{"compound": "sodium orthoborate", "space_group": "Cc", "method": "a learned potential, on a structure that the potential relaxed and DFT didn't", "volume after relaxation with a machine-learning interatomic potential instead of DFT [A^3/atom]": 11.81, "ΔE_f with both energy and relaxation from an ML potential instead of DFT [eV per atom]": -2.187, "MLP-predicted formation energy with respect to competing phases for a structure relaxed by the MLP only, without DFT [meV per atom]": 43, "experiment": "Na3BO3 (P21/c): volume = 12.18 Å³/atom (diffraction)"}
{"compound": "C₂Mo₂V", "space_group": "Pca2₁", "method": "a learned potential, on a structure that the potential relaxed and DFT didn't", "volume after relaxation with a machine-learning interatomic potential instead of DFT [A^3/atom]": 11.10, "ΔE_f with both energy and relaxation from an ML potential instead of DFT [eV per atom]": -0.207, "MLP-predicted formation energy with respect to competing phases for a structure relaxed by the MLP only, without DFT [meV per atom]": 99}
{"compound": "BeC₂Li₂O₆", "space_group": "P1̄", "method": "a learned potential, on a structure that the potential relaxed and DFT didn't", "volume after relaxation with a machine-learning interatomic potential instead of DFT [A^3/atom]": 9.35, "ΔE_f with both energy and relaxation from an ML potential instead of DFT [eV per atom]": -2.078, "MLP-predicted formation energy with respect to competing phases for a structure relaxed by the MLP only, without DFT [meV per atom]": 74}
{"compound": "Rb4PdC16Br6", "space_group": "Cm", "method": "a learned potential, on a structure that the potential relaxed and DFT didn't", "volume after relaxation with a machine-learning interatomic potential instead of DFT [A^3/atom]": 19.30, "ΔE_f with both energy and relaxation from an ML potential instead of DFT [eV per atom]": -0.618, "MLP-predicted formation energy with respect to competing phases for a structure relaxed by the MLP only, without DFT [meV per atom]": 31}
{"compound": "GaGe₂Li₄Ni₃", "space_group": "R3m", "method": "a learned potential, on a structure that the potential relaxed and DFT didn't", "volume after relaxation with a machine-learning interatomic potential instead of DFT [A^3/atom]": 12.11, "ΔE_f with both energy and relaxation from an ML potential instead of DFT [eV per atom]": -0.367, "MLP-predicted formation energy with respect to competing phases for a structure relaxed by the MLP only, without DFT [meV per atom]": 38}
{"compound": "GeLi₄O₅", "space_group": "P2₁", "method": "a learned potential, on a structure that the potential relaxed and DFT didn't", "volume after relaxation with a machine-learning interatomic potential instead of DFT [A^3/atom]": 10.10, "ΔE_f with both energy and relaxation from an ML potential instead of DFT [eV per atom]": -1.960, "MLP-predicted formation energy with respect to competing phases for a structure relaxed by the MLP only, without DFT [meV per atom]": 100}
{"compound": "LaCu2As2", "space_group": "P-3m1", "method": "a learned potential, on a structure that the potential relaxed and DFT didn't", "volume after relaxation with a machine-learning interatomic potential instead of DFT [A^3/atom]": 20.06, "ΔE_f with both energy and relaxation from an ML potential instead of DFT [eV per atom]": -0.693, "MLP-predicted formation energy with respect to competing phases for a structure relaxed by the MLP only, without DFT [meV per atom]": 104}
{"compound": "CoO₄Tl₄", "space_group": "P1̄", "method": "a learned potential, on a structure that the potential relaxed and DFT didn't", "volume after relaxation with a machine-learning interatomic potential instead of DFT [A^3/atom]": 18.25, "ΔE_f with both energy and relaxation from an ML potential instead of DFT [eV per atom]": -0.699, "MLP-predicted formation energy with respect to competing phases for a structure relaxed by the MLP only, without DFT [meV per atom]": 158}
{"compound": "Cs₃F₉O₃W₂", "space_group": "Pm", "method": "a learned potential, on a structure that the potential relaxed and DFT didn't", "volume after relaxation with a machine-learning interatomic potential instead of DFT [A^3/atom]": 19.69, "ΔE_f with both energy and relaxation from an ML potential instead of DFT [eV per atom]": -2.811, "MLP-predicted formation energy with respect to competing phases for a structure relaxed by the MLP only, without DFT [meV per atom]": -21}
{"compound": "AgF₄Na", "space_group": "C2/m", "method": "a learned potential, on a structure that the potential relaxed and DFT didn't", "volume after relaxation with a machine-learning interatomic potential instead of DFT [A^3/atom]": 13.35, "ΔE_f with both energy and relaxation from an ML potential instead of DFT [eV per atom]": -1.707, "MLP-predicted formation energy with respect to competing phases for a structure relaxed by the MLP only, without DFT [meV per atom]": 18, "experiment": "AgF4Na (I4/mcm): volume = 13.50 Å³/atom (diffraction)"}
{"compound": "AlF₇LaNa", "space_group": "P2₁", "method": "a learned potential, on a structure that the potential relaxed and DFT didn't", "volume after relaxation with a machine-learning interatomic potential instead of DFT [A^3/atom]": 12.70, "ΔE_f with both energy and relaxation from an ML potential instead of DFT [eV per atom]": -3.960, "MLP-predicted formation energy with respect to competing phases for a structure relaxed by the MLP only, without DFT [meV per atom]": 34}
{"compound": "Cd₃Mg₁₄Ru₃Sm₄", "space_group": "Pm", "method": "a learned potential, on a structure that the potential relaxed and DFT didn't", "volume after relaxation with a machine-learning interatomic potential instead of DFT [A^3/atom]": 22.31, "ΔE_f with both energy and relaxation from an ML potential instead of DFT [eV per atom]": -0.117, "MLP-predicted formation energy with respect to competing phases for a structure relaxed by the MLP only, without DFT [meV per atom]": 27}
{"compound": "NbWO5Cl", "space_group": "P21", "method": "a learned potential, on a structure that the potential relaxed and DFT didn't", "volume after relaxation with a machine-learning interatomic potential instead of DFT [A^3/atom]": 15.99, "ΔE_f with both energy and relaxation from an ML potential instead of DFT [eV per atom]": -2.317, "MLP-predicted formation energy with respect to competing phases for a structure relaxed by the MLP only, without DFT [meV per atom]": 10}
{"compound": "AlLuSe₃", "space_group": "Pnma", "method": "a learned potential, on a structure that the potential relaxed and DFT didn't", "volume after relaxation with a machine-learning interatomic potential instead of DFT [A^3/atom]": 27.30, "ΔE_f with both energy and relaxation from an ML potential instead of DFT [eV per atom]": -1.589, "MLP-predicted formation energy with respect to competing phases for a structure relaxed by the MLP only, without DFT [meV per atom]": 8}
{"compound": "CrLi₄N₃", "space_group": "C2/m", "method": "a learned potential, on a structure that the potential relaxed and DFT didn't", "volume after relaxation with a machine-learning interatomic potential instead of DFT [A^3/atom]": 9.90, "ΔE_f with both energy and relaxation from an ML potential instead of DFT [eV per atom]": -0.639, "MLP-predicted formation energy with respect to competing phases for a structure relaxed by the MLP only, without DFT [meV per atom]": 33}
{"compound": "Cs₂I₄Mn", "space_group": "I4̄2m", "method": "a learned potential, on a structure that the potential relaxed and DFT didn't", "volume after relaxation with a machine-learning interatomic potential instead of DFT [A^3/atom]": 46.06}